At the PET-OMAD-S (machine-learned potential) level, RuRh in P2/m (+2.25% biaxial strain in the (010) plane) shows an energy relative to the unstrained structure of 24.51 meV atom⁻¹ and an avg. in-plane stress (+ = tension) of 12.58 GPa.
According to PBE, NbRuSr₂O₆ in P4/mmm, tetragonal (+0.8% (110) biaxial strain) has a total magnetic moment per atom of 0.12 Bohr magnetons per atom.
According to PBEsol+D3, Ga2Al3P3As2 in R3m (+1.5% biaxial strain in the (0001) plane, other dimensions held) has a hole effective mass (harmonic mean over directions) of 0.218 m_e.
At the r²SCAN level, InGa₂BAs₄ in Pm, monoclinic (+3.6% (001) biaxial strain) shows an a-axis length of 6.758 angstrom, a lattice constant b of 4.041 angstrom, a c-axis lattice parameter of 6.688 angstrom, a mass density of 5.136 g/cc, a mean distance to the closest neighbouring atom of 2.339 angstrom and a shortest bond length from B to its first coordination sphere of 2.125 angstrom.
At the PBE+D3 level, Ga₄Se₃S in P3m1, trigonal (uniaxially strained by +2% along [11̄00]) shows a calculated direct band gap of 0.704 eV.
According to revPBE, LiCaBi in F-43m has a frequency of the lowest Γ-point optical mode (negative values denote imaginary frequencies) of 155.3 cm-1.
At the PBEsol level, half-Heusler ZnNiSb (uniaxially strained by +1.5% along [111]) shows a calculated VBM–CBM gap of 0.00 eV.
Experimentally, unstrained Cu2GeS3 (Cc) has a band gap of 1.59 eV (exciton photoluminescence). At the AM05 level, monoclinic Cu₂GeS₃ (+2% biaxial strain parallel to (001), zero out-of-plane strain) (remark: doubtful: the gap is so narrow that the bands may be crossed or inverted) shows a calculated VBM–CBM gap of 0.13 eV.
According to PBE, NiCoSi₄ in Imma, orthorhombic has a calculated VBM–CBM gap of 0.00 eV.
According to r²SCAN, LaRuFe2O6 in R3 has a DOS near E_F (about ±0.2 eV) of 0.421 states/eV per atom, a spin polarization near the Fermi level of -99.51 % and a highest spin magnetic moment among all atomic sites of 3.860 μ_B.
At the PBEsol level, ZnCdMgO₃ in Cm, monoclinic (uniaxially strained by +3% along [001]) shows an energy relative to the unstrained structure of 1.617 meV atom⁻¹ and a stress along the uniaxial loading direction (positive for tension) of 1.486 GPa.
At the CHGNet 0.3.0 (machine-learned potential) level, SrCaCu2O4 in I4/mmm (+0.5% biaxial strain in the (001) plane) shows an energy relative to the unstrained structure of 0.638 meV atom⁻¹ and an avg. in-plane stress (+ = tension) of 1.578 GPa.